Computed values

According to GGA-PBE, Si2CGe in P3m1 (biaxially strained by -1.5% in the (0001) plane) has a cell length a of 3.420 angstrom, a lattice constant c of 17.89 angstrom, a ρ of 3.873 g cm⁻³, an average nearest-neighbor distance ⟨dNN⟩ of 2.055 angstrom, a minimum distance from Ge to its nearest neighbors of 2.268 angstrom and a longest center-to-vertex distance in the Ge coordination polyhedron of 2.403 angstrom.
At the r²SCAN level, ordered NiSi0.25Ge0.75 in Pmn21 (-3% strain applied along the [001] axis) shows a longest center-to-vertex distance in the Si coordination polyhedron of 2.403 angstrom and an average lateral strain of 0.943 %.
At the GGA-PBE level, AlGaInP3 in Cm (biaxially strained by +1.5% in the (100) plane, cell otherwise fixed) shows a harmonic mean of the directional hole effective masses of 0.215 mₑ, an E_strained − E_unstrained of 5.223 meV per atom and an average in-plane stress (tensile positive) of 2.470 GPa.
According to PBE+D3(BJ), MgCl2 in Cmcm has a ρ of 2.070 g cm⁻³, an average nearest-neighbor distance ⟨dNN⟩ of 2.415 angstrom, a cell length a of 4.291 angstrom, a length of lattice vector b of 7.473 angstrom, a lattice constant c of 9.527 angstrom and a min. NN distance for Mg of 2.382 angstrom. Experiment gives MgCl2 (R-3m) a density of 2.316 g/cm³ (293 K).
At the GGA-PBE level, alpha-Si3N4 (biaxially strained by -3% in the (0001) plane) (remark: doubtful) shows a CBM effective mass of 0.83 mₑ. As measured, Si3N4 (amorphous) has an electron mass of 0.5 m_e (film, approximate value).
According to GGA-PBEsol, Hg3SeTe2 in Imm2 (cell parameters taken from Cd3SeTe2) has a lowest q = 0 optical phonon frequency ν_opt (minus sign if imaginary) of 17.71 cm⁻¹.
According to GGA-PBE, Ca4RbAsO3 in P-6m2 (+1.6% [0001] uniaxial strain, lateral dimensions fixed) (remark: without LO-TO splitting) has a maximum zone-center phonon frequency (no LO-TO splitting) of 481 cm⁻¹.
At the RPBE level, PtCdPb in F-43m shows a DOS near EF (about ±0.4 eV) of 0.419 states/eV per atom.
At the GGA-PBEsol level, ordered Hf0.25Zr0.25Ti0.5S2 in Pm (biaxially strained by -3.6% in the (001) plane, cell otherwise fixed) shows an E_strained − E_unstrained of 31.56 meV per atom and an average in-plane stress (tensile positive) of -8.352 GPa.
At the DFT-LDA level, HfZrO4 in Cmmm shows a volume per atom of 12.3 Å³/atom.
At the SevenNet-0 (machine-learned potential) level, ZrNb7 in P2/m (-2.25% biaxial strain in the (100) plane) shows an E_strained − E_unstrained of 10.42 meV per atom and an average in-plane stress (tensile positive) of -4.415 GPa.
According to GGA-PBEsol, ordered W0.5Mo0.5GeSi in C2/m (biaxially strained by +0.75% in the (010) plane) has a theoretical energy band gap of 0.00 eV.
According to PBEsol+D3, a sheet of BiTeI (+1.5% biaxial strain in its plane) (remark: doubtful) has an IP of 5.65 eV.
At the GGA-PBE level, Al2GaMn2Si in P4mm shows a volume per atom of 14.5 Å³/atom.
According to GGA-PBE, FeIn2S4 in Fd-3m (spins ferromagnetic) has a net magnetic moment μ of 0.57 μB per atom.
According to r²SCAN, ordered Zr0.75Hf0.25O2 in P4/mmm has a ρ of 7.342 g cm⁻³, an average nearest-neighbor distance ⟨dNN⟩ of 2.199 angstrom, a cell length a of 3.593 angstrom, a lattice constant c of 10.16 angstrom and a mean bond length between the Hf site and its 8 nearest neighbours of 2.194 angstrom.
At the GLLB-SC level, KO4Cl in F-43m (at 1.5 GPa) shows a theoretical minimum direct band gap of 9.499 eV. In the lab, KO4Cl (Pnma) at ambient pressure shows a band gap of 6.0 eV (approximate value).
At the GGA-PBE level, HfO2 in P42/nmc (remark: doubtful) shows a harmonic mean of the directional hole effective masses of 1.263 mₑ.
According to WC, ZnPbTe2 in P-6m2 has a theoretical minimum direct band gap of 0.674 eV.
According to GGA-PBEsol, B6N5P in R3 has a lowest q = 0 optical phonon frequency ν_opt (minus sign if imaginary) of 371.2 cm⁻¹, a mean electronic dielectric constant ε∞ of 5.665, an orientationally averaged refractive index in the long-wavelength limit of 2.380 and a linear birefringence (e-ray index minus o-ray index) of 0.051.
According to r²SCAN, WZrK2Se6 in P4/mmm (remark: doubtful: it includes the strain energy of another functional's geometry) has an enthalpy of formation of -0.86 eV/atom.
At the PET-OMAD-S+D3(BJ) (machine-learned potential) level, Cd3AlGaSnO8 in Cm (-1% biaxial strain in the (010) plane) shows a volume per atom of 12.2 Å³/atom.
At the GGA-PBE level, HfTiCN in P4/mmm (biaxially strained by +1% in the (001) plane) shows a volume per atom of 11.3 Å³/atom.
At the r²SCAN level, zinc-blende InP in F-43m shows a volume per atom of 25.7 Å³/atom. As measured, InP (F-43m) has a volume of 25.03 Å³/atom (diffraction).
According to HSE06@PBE, CdS in P63mc (on the lattice of CdSe) has a theoretical energy band gap of 1.69 eV. In the lab, unstrained CdS (P63mc) shows a band gap of 2.42 eV (bulk).
According to GGA-PBE, BiScBa2O6 in P4/mmm has a volume per atom of 15.4 Å³/atom.
According to HSE06@PBE, a 2D form of BiSbSe3 (remark: doubtful) has an IP of 5.94 eV.
At the PW91 level, high-temperature hexagonal CuCsCl3 shows a net magnetic moment μ of 0.20 μB per atom.
At the GGA-PBEsol level, Al5CuNiPt2 in P3m1 shows a theoretical energy band gap of 0.00 eV.
According to PBE+D3(BJ), In4Se3S in P3m1 has a harmonic mean of the directional hole effective masses of 0.146 mₑ.
According to GGA-PBE, TiSiO4 in I-4 (biaxially strained by +0.5% in the (110) plane) (remark: doubtful: differences from other cells or methods may come from unequal k-meshes, smearings or other settings) has a CBM effective mass of 4.03 mₑ.
At the GGA-PBE level, a sheet of Al2SeS shows a theoretical energy band gap of 2.09 eV.